DFT results

Ba₅V₅O₁₄ in #12 by r2SCAN+U -> theoretical band gap 0.37 eV
EuCu5 in P6/mmm by r2SCAN meta-GGA -> theoretical band gap 0.00 eV; vs experiment: band gap = 0 eV (metallic, no gap)
Na3Tm2InSe6 in C2/m by r2SCAN+rVV10 (remark: 4f levels left out) -> theoretical band gap 1.76 eV
MgBi₁.₅Ta₀.₅O₆ in #136, randomly substituted solid solution by HSE06 hybrid DFT -> theoretical band gap 1.68 eV
CdS₀.₇₄₃Te₀.₂₅₇ in #216, randomly substituted solid solution by HSE06 hybrid DFT -> theoretical band gap 1.72 eV
SrMo₀.₂₅W₀.₇₅O₄ in #88, randomly substituted solid solution by HSE06 hybrid DFT -> theoretical band gap 5.48 eV
Ba4Nb0.25Ta1.75O9 in P63/m, random alloy by HSE06 hybrid DFT -> theoretical band gap 5.51 eV
Fe₀.₁₂₅Ga₀.₈₇₅P in #216, randomly substituted solid solution by HSE06 hybrid DFT (remark: HSE06's gap comes out narrower than the semilocal one, so one of them is wrong) -> theoretical band gap 0.00 eV
Sn₀.₁₁₁Ge₀.₈₈₉ in #227, randomly substituted solid solution by HSE06 hybrid DFT -> theoretical band gap 0.40 eV
GdSc₀.₁₂₅Ti₀.₈₇₅O₃ in #62, randomly substituted solid solution by HSE06 hybrid DFT -> theoretical band gap 2.15 eV
LaLu0.75Rh0.25O3 in Pnma, random alloy by HSE06 hybrid DFT -> theoretical band gap 3.34 eV
Cu₂CdSnTe₃.₆S₀.₄ in #121, randomly substituted solid solution by HSE06 hybrid DFT -> theoretical band gap 0.69 eV
Ta₂Pt₃S₈ in #55 by r2SCAN meta-GGA -> theoretical band gap 0.89 eV
InSb₀.₈₈₉As₀.₁₁₁ in #216, randomly substituted solid solution by HSE06 hybrid DFT -> theoretical band gap 0.31 eV
V₀.₅Ti₃.₅O₇ in #1, randomly substituted solid solution by HSE06 hybrid DFT -> theoretical band gap 1.09 eV
Sc₀.₀₆₇In₀.₉₃₃N in #186, randomly substituted solid solution by HSE06 hybrid DFT -> theoretical band gap 1.03 eV
SnH₂F₄ in #9 by r2SCAN+rVV10 -> theoretical band gap 4.86 eV
Sc₀.₂₅Gd₀.₇₅AlO₃ in #62, randomly substituted solid solution by HSE06 hybrid DFT -> theoretical band gap 6.42 eV
h-BN by r2SCAN+rVV10 -> theoretical band gap 4.72 eV; vs experiment: band gap = 6.0 eV (hexagonal (α-BN), approximate)
GaAs₀.₇₅P₀.₂₅ in #186, randomly substituted solid solution by HSE06 hybrid DFT -> theoretical band gap 1.60 eV; vs experiment: GaP0.25As0.75 (alloy, F-43m): band gap = 1.72 eV (film, photoluminescence)
La₃Ir₀.₆₂₅Nb₀.₃₇₅O₇ in #63, randomly substituted solid solution by HSE06 hybrid DFT -> theoretical band gap 1.67 eV
Zr₀.₆₂₅Hf₀.₃₇₅SiO₄ in #141, randomly substituted solid solution by HSE06 hybrid DFT -> theoretical band gap 6.59 eV
CaFe3O5 in Cmcm by r2SCAN+U -> theoretical band gap 1.51 eV
Dy₀.₇₅Gd₀.₂₅VO₃ in #62, randomly substituted solid solution by HSE06 hybrid DFT (remark: 4f levels left out) -> theoretical band gap 2.41 eV